| Crystal | Symmetry | Case | Functional | Result | experiment |
|---|---|---|---|---|---|
| rutile SnO2 | P42/mnm | biaxially strained by +1% in the (001) plane | rigid-ion Morse (force field) | cell volume per atom 12.1 Å^3/atom | unstrained SnO2 (P42/mnm): volume = 11.91 Å³/atom (diffraction) |
| HfSiC2 | P63mc | - | DFT (PBE) | calculated min. direct gap 1.079 eV | - |
| YInF6 | P4/mmm | biaxially strained by +0.75% in the (110) plane | HSE06@PBE | calculated min. direct gap 7.188 eV | - |
| wurtzite-stannite Ag2ZnSnS4 | - | - | DFT (PBEsol) | cell volume per atom 22.2 Å^3/atom | - |